Calculated properties

We ran Stillinger-Weber (force field) on Cd4Hg4Te3SSe4 (space group R3m) and found that its volume is 29.7 A^3/atom.
We ran GGA-PBEsol on H4MnO2Cl2 (space group C2/m) (remark: not the ground state) and found that its volume is 12.8 A^3/atom. In experiments on it, the volume is 13.22 Å³/atom (diffraction).
When CdMg3S3Se (space group R3m) is calculated with r²SCAN, the volume is 24.1 A^3/atom.
When Na5LiCl4Br2 (space group C2) is calculated with GGA-PBEsol, the volume is 22.4 A^3/atom.